{"formula": "AuInAg2 intermetallic", "sg": "P4/mmm, no. 123", "xc": "PET-OMat-S (machine-learned potential)", "volume [Å³/atom]": 19.3}
{"formula": "scandium bismuth sulfide Sc2BiS4", "sg": "C2/m, no. 12", "xc": "r²SCAN", "volume [Å³/atom]": 24.3}
{"formula": "beta-zirconium monosilicide", "case": "uniaxial strain ε = -1.2% along [010]", "xc": "PET-OMat-S (machine-learned potential)", "volume [Å³/atom]": 17.6, "observed": "unstrained ZrSi (Cmcm): volume = 17.49 Å³/atom (diffraction)"}
{"formula": "Hf4TeSe3", "sg": "C2, no. 5", "xc": "r²SCAN", "volume [Å³/atom]": 20.4}
{"formula": "ZrPt2Zn intermetallic", "sg": "Fm-3m, no. 225", "xc": "HSEsol", "volume [Å³/atom]": 16.2}
{"formula": "barium magnesium nitride BaMg2N2", "sg": "P-3m1, no. 164", "case": "pressure: 12 GPa", "xc": "PET-OMat-S+D3(BJ) (machine-learned potential)", "volume [Å³/atom]": 14.1}
{"formula": "Zn2PbGeP4", "sg": "I-4, no. 82", "xc": "SevenNet-l3i5+D3(BJ) (machine-learned potential)", "volume [Å³/atom]": 21.8}
{"formula": "potassium rubidium magnesium arsenide KRbMg2As2", "sg": "P4mm, no. 99", "xc": "PET-OMAD-S (machine-learned potential)", "volume [Å³/atom]": 27.3}